Volume: theory against experiment

ZnMn3Nb2O9 (P3c1). Experiment gives 11.59 Å³/atom (diffraction). Calculations give 11.54 Å³/atom with r2SCAN+U.

double perovskite Sr2CoReO6. Measurements give 12.30 Å³/atom (diffraction). Calculations give 12.68 Å³/atom with PBE+U, 12.67 Å³/atom with PET-OMat-S (machine-learned potential), 12.17 Å³/atom with r2SCAN, 12.47 Å³/atom with PBE and 12.01 Å³/atom with PBEsol.

C5H5N5O (P21/c). Experiment gives 9.55 Å³/atom (293 K, diffraction) and 8.75 Å³/atom (120 K, diffraction). Calculations give 9.12 Å³/atom with r2SCAN+rVV10.

(NH4)2C4O4 (C2/m). In the lab it is 9.35 Å³/atom (diffraction). Calculations give 9.42 Å³/atom with MACE-MPA-0+D3(BJ) (machine-learned potential), 8.675 Å³/atom with LDA, 9.484 Å³/atom with optPBE-vdW, 9.01 Å³/atom with r2SCAN+rVV10 and 9.691 Å³/atom with vdW-DF.

Na3Y3(BO3)4 (P63mc). In the lab it is 13.59 Å³/atom (293 K, diffraction). Calculations give 13.64 Å³/atom with r2SCAN and 13.51 Å³/atom with r2SCAN+rVV10.

cubic ZnIn2S4 (Fd-3m). Measurements give 21.21 Å³/atom (diffraction). Calculations give 22.14 Å³/atom with PBE, 21.14 Å³/atom with PBEsol, 21.53 Å³/atom with HSE06, 21.52 Å³/atom with r2SCAN and 22.18 Å³/atom with SevenNet-0 (machine-learned potential).

RuBr3 (Pmmn). Experiment gives 26.69 Å³/atom (298 K, diffraction). Calculations give 26.46 Å³/atom with r2SCAN+rVV10.

C4H6Cl2N2OV (P-1). In the lab it is 13.76 Å³/atom (120 K, diffraction). Calculations give 13.01 Å³/atom with rVV10, 13.31 Å³/atom with PET-OMat-S+D3(BJ) (machine-learned potential), 13.64 Å³/atom with HSE06+D3, 12.63 Å³/atom with r2SCAN+rVV10 and 12.86 Å³/atom with r2SCAN+D3(BJ).

Tb(CH3ON)2(HCO2)3 (C2). Measurements give 10.11 Å³/atom (293 K, diffraction). Calculations give 9.93 Å³/atom with r2SCAN.

CsYZnTe3 (Cmcm). Measurements give 35.46 Å³/atom (153 K, diffraction). Calculations give 36.92 Å³/atom with r2SCAN, 37.19 Å³/atom with HSE06, 37.62 Å³/atom with PBE, 33.65 Å³/atom with HSE06+D3 and 35.57 Å³/atom with r2SCAN+rVV10.

RbInS2 (C2/c). In the lab it is 29.33 Å³/atom (diffraction). Calculations give 30.46 Å³/atom with HSE06, 31.21 Å³/atom with PBE, 30.38 Å³/atom with PBE0, 29.34 Å³/atom with PBEsol and 27.89 Å³/atom with LDA.

ZnAs2 (P21/c). Measurements give 23.29 Å³/atom (diffraction). Calculations give 23.58 Å³/atom with PBE0, 23.25 Å³/atom with r2SCAN, 26.68 Å³/atom with vdW-DF2, 22.2 Å³/atom with LDA and 23.65 Å³/atom with HSE06.

Sr5(PO4)3Cl (P63/m). In the lab it is 14.44 Å³/atom (diffraction). Calculations give 14.52 Å³/atom with r2SCAN and 14.3 Å³/atom with r2SCAN+rVV10.

Ba2SnS3F2 (Pnma). Measurements give 23.65 Å³/atom (diffraction). Calculations give 24.04 Å³/atom with r2SCAN.

Li2Pt (P6/mmm). In the lab it is 13.52 Å³/atom (diffraction). Calculations give 13.4 Å³/atom with HSE06, 13.34 Å³/atom with PET-MAD-S 1.6 (machine-learned potential), 13.12 Å³/atom with PBEsol, 12.85 Å³/atom with LDA and 13.32 Å³/atom with r2SCAN.

C7H7N5O3 (P-1). Measurements give 8.72 Å³/atom (295 K, diffraction). Calculations give 8.24 Å³/atom with r2SCAN+rVV10.